| compound | space group | system | experimental value | functional | result |
|---|---|---|---|---|---|
| orthorhombic BaPbZr₂O₆ | #25 | strontium dopant on a barium site (Sr_Ba), substituted fraction x = 1/4 | - | DFT (PBE) | unit-cell parameter a 4.203 Å; b-axis lattice constant 8.407 Å; cell length c 4.258 Å; ⟨dNN⟩ (dopant site, 12-fold coordination) 2.962 Å; ΔV_atom/V_atom -0.485 % |
| trigonal ZrSnSe₄ | #164 | gallium dopant on a tin site (Ga_Sn), substituted fraction x = 1/4 | - | r2SCAN+D3(BJ) | unit-cell parameter a 3.777 Å; cell length c 12.27 Å; ⟨dNN⟩ (dopant site, 6-fold coordination) 2.625 Å; ΔV_atom/V_atom -2.482 % |
| zinc-blende aluminum phosphide | - | - | a = 5.463 Å (cubic), density 2.4 g/cm³ (cubic, 300 K) | DFT (PBE) | unit-cell parameter a 5.512 Å; crystallographic density Dx 2.299 g/cm3; mean nearest-neighbour distance 2.387 Å; mean Al–neighbor distance (4 nearest neighbors) 2.387 Å |
| zinc-blende GaAs | F-43m | - | a = 5.653 Å (zincblende, 300 K), density 5307 kg/m³, or 5.307 g/cm³ (cubic, single crystal) | DFT (PBEsol) | unit-cell parameter a 5.661 Å; crystallographic density Dx 5.295 g/cm3; mean nearest-neighbour distance 2.451 Å; mean As–neighbor distance (4 nearest neighbors) 2.451 Å |
| monoclinic ordered Sn₀.₂₅Si₀.₇₅O₂ | #12 | - | - | DFT (r2SCAN) | unit-cell parameter a 8.560 Å; b-axis lattice constant 5.655 Å; cell length c 4.346 Å |
| rhombohedral ordered Ge₀.₁₂₅Si₀.₈₇₅ | #160 | phosphorus dopant on a germanium site (P_Ge), substituted fraction x = 1/4 | - | DFT (PBEsol) | unit-cell parameter a 3.855 Å; cell length c 37.53 Å; ⟨dNN⟩ (dopant site, 4-fold coordination) 2.344 Å; ΔV_atom/V_atom -1.149 % |
| α′-Ag₃In | - | - | a = 4.144 Å (diffraction) | DFT (r2SCAN) | unit-cell parameter a 4.185 Å |
| cubic calcium chloride | #225 | - | CaCl2 (hydrophilite, Pnnm): density 2.2 g/cm³ (X-ray) | DFT (r2SCAN) | unit-cell parameter a 6.702 Å; crystallographic density Dx 2.449 g/cm3; mean nearest-neighbour distance 2.902 Å; shortest interatomic distance d_min 2.902 Å |